Calculated properties

When zirconia in P3121 is calculated with HSEsol, the theoretical energy gap is 6.1 eV. When ZrO2 (phase not stated) is measured, the band gap is 5.8 eV.
We ran evGW@r²SCAN on cesium hexafluoroosmate(V) in R-3m and found that its theoretical energy gap is 7.0 eV.
We ran vdW-DF2 on A15 trivanadium silicide in Pm-3n (uniaxial [111] strain of -1.5%) and found that its theoretical energy gap is 0.0 eV. As measured, unstrained V3Si (Pm-3n) has a band gap of 0 eV (a metal, no gap).
We ran GGA-PBEsol on CoFe in C2/m and found that its theoretical energy gap is 0.0 eV. Measurements on CoFe (phase not stated) find a band gap of 0 eV (metallic, no gap).
When CeCu2La3O8 in Amm2 (P = 6 GPa) is calculated with OFR2, the theoretical energy gap is 0.0 eV.
When rhombohedral indium oxide is calculated with BLYP, the theoretical energy gap is 1.2 eV. Experimentally, it has an optical gap of 3.7 eV (corundum (α)).
We ran HSE on ZnSc2GeN4 in I-42m and found that its theoretical energy gap is 3.4 eV.
We ran HISS on Mo5Nb6Ni in Immm and found that its theoretical energy gap is 0.0 eV.
When LaZr in Pm-3m is calculated with AM05, the theoretical energy gap is 0.0 eV.
When AlBaFO4Sr2 in I4/mcm (biaxially strained by -2.4% in the (110) plane) is calculated with DD-PBE0, the theoretical energy gap is 7.3 eV.
We ran vdW-DF-cx on Al4AsN2P in Pmm2 and found that its theoretical energy gap is 0.0 eV.
We ran B3PW91 on Cu2H3O10RbS2 in C2/m (with the lattice vectors of KH3Cu2S2O10) and found that its theoretical energy gap is 3.8 eV.
We ran HSE on BaScSr4 in Amm2 and found that its theoretical energy gap is 0.0 eV.
We ran r²SCANh on arsenic trisulfide in P21/m and found that its theoretical energy gap is 1.1 eV. Experiment gives As2S3 (amorphous) an optical gap of 2.34 eV (optical absorption).
When tin ditelluride in I4/mcm (with the lattice vectors of PbTe2) is calculated with HSE, the theoretical energy gap is 0.0 eV.
We ran HSE on Al2In4Sr3 in C2/m and found that its theoretical energy gap is 0.0 eV.
When TaS2 in R-3m (-2% uniaxial strain along [11-20]) is calculated with HSE03, the theoretical energy gap is 0.0 eV.
We ran LAK on Ru2BiO6 in P-31m (+3% biaxial strain in the (0001) plane) and found that its theoretical energy gap is 0.0 eV.
When FeGaAl in P42/mmc is calculated with GGA-PBEsol (remark: not the ground state), the theoretical energy gap is 0.0 eV.
When Li2HgSiS2Se2 in Ama2 is calculated with LDA, the theoretical energy gap is 1.2 eV.
When AlGa3PSb3 in R3m (biaxially strained by -0.5% in the (0001) plane) is calculated with MS-B86bl, the theoretical energy gap is 0.0 eV.
We ran RS-DDH on H7N3O3Sn in P21/c and found that its theoretical energy gap is 7.4 eV.
When Al8SiCN4S2 in Amm2 (-4.5% uniaxial strain along [100]) is calculated with MS0, the theoretical energy gap is 0.0 eV.
When Ge2SSeTe2 in P2 (with the lattice vectors of Sn2SSeTe2) is calculated with PBEsol+SOC, the theoretical energy gap is 0.2 eV.
We ran r²SCAN on BrH3Pb in Cmc21 (P = 5 GPa) and found that its theoretical energy gap is 3.2 eV.
We ran HSE on Cu2GeS2Te2Zn in C2 (biaxially strained by -1.2% in the (001) plane) and found that its theoretical energy gap is 1.1 eV.
When CaMn2P2 in I4/mmm (+1% biaxial strain parallel to (001), zero out-of-plane strain) is calculated with PBEsol+DMFT, the theoretical energy gap is 0.0 eV.
We ran GGA-PBEsol on Hf6ZrTiN2 in P4/mmm and found that its theoretical energy gap is 0.0 eV.
We ran HSE on MoNb7 in P4/mmm and found that its theoretical energy gap is 0.0 eV.
When AuCr2Se4 in Fd-3m (UUDD spin arrangement) is calculated with HSE, the theoretical energy gap is 0.0 eV.
We ran HSE on Au6InSb in Pmm2 and found that its theoretical energy gap is 0.0 eV.
We ran vdW-DF-cx on cadmium cyanamide in R-3m (biaxially strained by -0.8% in the (0001) plane) and found that its theoretical energy gap is 2.2 eV.